As$_{4}$Se$_{4}$ (#14) was studied in r2SCAN+D4, where its V/N equals 27.3 Å3/atom. Measurements on As4Se4 (P21/c) find a volume of 26.68 Å³/atom (diffraction).

Within r2SCAN, CuZr$_{4}$Se$_{8}$ (#216) is found to have a V/N of 24.7 Å3/atom.

Mg3Al4Mo(HPO4)4(PO4)4·8H2O (P1) was studied in PBE0, where its V/N equals 10.6 Å3/atom.

Within r2SCAN+rVV10, Sc$_{2}$GaS (#194) is found to have a V/N of 19.2 Å3/atom.

Within r2SCAN, MgRuO$_{4}$ (#65) is found to have a V/N of 10.7 Å3/atom.

Within HSE06, Ruddlesden-Popper Sr3Cr2O7 (I4/mmm) is found to have a V/N of 12.1 Å3/atom.

Sc6GeS5 (C2/m) was studied in r2SCAN, where its V/N equals 18.3 Å3/atom.

Within r2SCANh, Ge$_{5}$Si$_{11}$ (#1) is found to have a V/N of 20.8 Å3/atom.

Within r2SCAN, La$_{32}$N$_{31}$Te (#221) is found to have a V/N of 19.1 Å3/atom.

Ca2AgAu2 (Immm) was studied in r2SCAN, where its V/N equals 23.5 Å3/atom.

Within PBEsol, Sc9Al3O2 (P-3m1) is found to have a V/N of 17.8 Å3/atom.

DyCu3S3 (R-3, rhombohedral) was studied in r2SCAN, where its V/N equals 17.4 Å3/atom.

Within r2SCAN, InGaBr$_{4}$ (#13) is found to have a V/N of 35.6 Å3/atom.

Within r2SCAN, BaMn$_{4}$O$_{8}$ (#87) is found to have a V/N of 10.9 Å3/atom.

KCu$_{2}$Ga$_{3}$ (#63) was studied in r2SCAN, where its V/N equals 18.2 Å3/atom.

Within PBE0, Ruddlesden-Popper Sr2TiO4 (I4/mmm) is found to have a V/N of 13.5 Å3/atom. Experimentally, Sr2TiO4 (I4/mmm) has a volume of 13.58 Å³/atom (diffraction).

Within HSE06, Sr$_{3}$Ga$_{2}$O$_{6}$ (#14) is found to have a V/N of 17.2 Å3/atom.

Zr$_{7}$Pt$_{10}$H (#64) (ISPIN = 1) was studied in r2SCAN, where its V/N equals 17.3 Å3/atom.

Cd(NO$_{3}$)(OH)·H$_{2}$O (#61) was studied in HSE06+D3, where its V/N equals 10.5 Å3/atom. In experiments on Cd(NO3)(OH)·H2O (Pbca), the volume is 10.44 Å³/atom (diffraction).

SrCa$_{3}$Ni (#2) was studied in r2SCAN+rVV10, where its V/N equals 35.8 Å3/atom.

Within r2SCAN, Ti$_{2}$Ni$_{2}$In (#136) is found to have a V/N of 14.7 Å3/atom.

Ba$_{8}$LaCr$_{7}$F$_{40}$ (#1) was studied in r2SCAN+U, where its V/N equals 14.4 Å3/atom.

Within r2SCANh, CaLa$_{12}$Ag$_{3}$Ge$_{4}$S$_{28}$ (#143) is found to have a V/N of 23.4 Å3/atom.

Within r2SCAN, Sc2HfO5 (Cmc21) is found to have a V/N of 13.4 Å3/atom.